Simulation summary

Compound, Symmetry, Case, Theory, Remark, Cell volume per atom [Å³ per atom], experiment
NaAg2, Fd-3m, at 2.5 GPa, PET-OMat-S (machine-learned potential), -, 20.5, NaAg2 (Fd-3m) at ambient pressure: volume 20.72 Å³/atom (diffraction)
Cu2InSn, P4/mmm, -, PET-OMat-S (machine-learned potential), doubtful: it relaxed to a cell whose proportions differ from the given one's by over 8%, 18.3, -
α-tin, Fd3̄m, -0.8% uniaxial deformation along [001], PBE, -, 36.6, unstrained Sn (Fd-3m): volume 34.19 Å³/atom (diffraction)
lanthanum yttrium aluminum oxide LaY₂AlO₆, P3m1, -, r2SCAN, -, 13.1, -
scandium niobate, P4̄m2, at a pressure of 6 GPa, PBE, -, 10.5, -
RbPb₂PBr₂, P6̄m2, -, PBE, -, 33.5, -
LaMnSi2, Cmcm, -, PBEsol, -, 17.9, "volume 18.86 Å³/atom (293 K, diffraction)"
alpha-Sr₂VO₄, I4/mmm, -, MACE-MPA-0 (machine-learned potential), -, 13.7, volume 13.22 Å³/atom (diffraction)
barium indium silicide BaIn₄Si₃, P4/mmm, -, PBE, -, 26.4, -
CaF2-type cobalt disilicide, -, -, LAK, -, 12.7, volume 12.87 Å³/atom (diffraction)
Cs2TiCl6, Fm-3m, at 4 GPa, PET-OMat-S (machine-learned potential), -, 26.3, Cs2TiCl6 (Fm-3m) at ambient pressure: volume 29.64 Å³/atom (diffraction)
Ga₅AlN₂P₄, Cm, -1% uniaxial deformation along [010], MACE-MPA-0 (machine-learned potential), -, 17.4, -
ZrGeSi2O8, P3, -, PBE, -, 19.3, -
calcium lead titanium oxide CaPbTi₂O₆, P4/mmm, -, AM05, -, 11.8, -
BaSrZr2O6, Amm2, -1% biaxial strain in the (001) plane, rigid-ion Morse (force field), doubtful, 14.4, -
strontium scandium hafnium oxide SrSc₂HfO₆, Imm2, at a pressure of 8 GPa, CHGNet 0.3.0 (machine-learned potential), -, 12.3, -
germanium dioxide, C222₁, -, MACE-MPA-0 (machine-learned potential), -, 17.3, GeO2 (P42/mnm): volume 9.26 Å³/atom (diffraction)
klockmannite CuSe, P63/mmc, -2% uniaxial strain along [0001], PBEsol, -, 19.3, unstrained CuSe (P63/mmc): volume 19.31 Å³/atom (diffraction)
intermetallic MgEuPb, Pnma, -, PBE+U, -, 30.4, -
PbMn₂SeTe₂, Imm2, -, PBEsol, -, 32.5, -
barium nickel germanide Ba₂Ni₅Ge₄, C2/m, +0.8% biaxial strain parallel to (010), r2SCAN, -, 19.4, -
intermetallic W₆Ir₅Pt, Pmm2, at a pressure of 5 GPa, r2SCAN, -, 14.8, -
lanthanum yttrium oxide, P3m1, +2.4% uniaxial deformation along [11̄00], LDA, -, 14.4, -
lanthanum yttrium aluminum sulfide LaYAl₂S₆, R32, -, PBEsol, -, 19.5, -